Benchmark for C23H6F10O2S2 (P-1)

Volume. Calculations give 11.34 Å³/atom with rVV10. In the lab it is 12.06 Å³/atom (293 K, diffraction).